WN2 [#59]
functional: r²SCAN+rVV10
volume: 12.3 Å³/atom
measured: WN2 (R-3m): volume 13.18 Å³/atom (diffraction)

Ti3Si [#223]
functional: DFT-PBE
volume: 15.6 Å³/atom